Q: What does HSE06@PBE give for In8Te3Se3S2 (P3m1) (+1.2% [1-100] uniaxial strain)?
A: The computed direct band gap is 0.366 eV.

Q: What does r2SCAN give for ScGaN2 (R-3m) (on the lattice of ScInN2)?
A: The computed direct band gap is 1.582 eV.

Task: estimate the PBE0 result for Mg2Ti3O8 (P6_3mc) (keeping the Mg2Zr3O8 lattice).
Answer: computed direct band gap 4.794 eV

Q: What does PBE0@PBE give for reidite (ZrSiO4) (I41/a)?
A: The computed direct band gap is 7.170 eV.

Q: What does HSE06 give for Sr2TiSnO6 (P4/mmm)?
A: The computed direct band gap is 4.550 eV.

Task: estimate the HSE06@PBE result for trigonal Se ((0001) plane strained biaxially by +1.6%).
Answer: computed direct band gap 1.282 eV
When unstrained Se (P3221) is measured, the smallest direct gap is 1.95 eV (at an unstated temperature).

Task: estimate the HSE03 result for Cd2SSe (P3m1).
Answer: computed direct band gap 1.575 eV

Q: What does PBEsol give for a sheet of Hf2ZrS3Se3?
A: The computed direct band gap is 0.689 eV.

Task: estimate the HSE06@PBE result for GaAlN2 (Pmn2_1) (+1.2% [100] uniaxial strain).
Answer: computed direct band gap 4.050 eV

Q: What does HSE06 give for InAlSb2 (P-4m2)?
A: The computed direct band gap is 1.225 eV.

Task: estimate the PBEsol result for LaYAl2O6 (R32).
Answer: computed direct band gap 4.542 eV

Task: estimate the WC result for Na2PtCl6 (Fm-3m).
Answer: computed direct band gap 1.564 eV

Q: What does HSE06@PBE give for SnGeSe2 (Cmc2_1) ((100) plane strained biaxially by +1.6%)?
A: The computed direct band gap is 0.489 eV.

Q: What does PBE give for ScInN2 (P3m1) (-1.5% biaxial strain in the (0001) plane)?
A: The computed direct band gap is 1.447 eV.

Task: estimate the HSE06@PBE result for MgZnO2 (P3m1) ((0001) plane strained biaxially by -0.8%).
Answer: computed direct band gap 3.305 eV
Experimentally, MgZnO2 (alloy, P63mc) has a band gap of 4.5 eV (film).

Task: estimate the GW (G0W0@LDA) result for cubic PbTiO3 (Pmmm initial structure).
Answer: computed direct band gap 2.822 eV

Task: estimate the PBE result for In3GaP4 (R3m).
Answer: computed direct band gap 0.384 eV
As measured, In0.75Ga0.25P (P63mc) has a band gap of 1.6 eV (nanostructure, 10 K, photoluminescence assigned to band-to-band emission).

Q: What does LDA give for Cd4Pb2SeS5 (P3m1)?
A: The computed direct band gap is 0.997 eV.

Q: What does PBEsol give for LiCaP (P-62m) ((0001) plane strained biaxially by +1%)?
A: The computed direct band gap is 1.290 eV.

Task: estimate the PW91 result for β-Si3N4 (P63/m) (at 1.5 GPa).
Answer: computed direct band gap 4.370 eV
As measured, Si3N4 (cubic spinel, Fd-3m) at ambient pressure has a band gap of 4.8 eV (powder, soft X-ray absorption and emission spectroscopy).

Task: estimate the HSE06 result for Cd6S3Se2Te (P3m1).
Answer: computed direct band gap 0.706 eV

Q: What does revPBE give for a freestanding sheet of BiSbSTe2 (in-plane strain: +0.5%, biaxial)?
A: The computed direct band gap is 1.082 eV.

Q: What does HSE06 give for rock-salt GeTe (Fm-3m)?
A: The computed direct band gap is 0.258 eV.

Q: What does PBEsol give for Sr2ZrTiO6 (P4/mcc) ((001) plane strained biaxially by +1%)?
A: The computed direct band gap is 2.566 eV.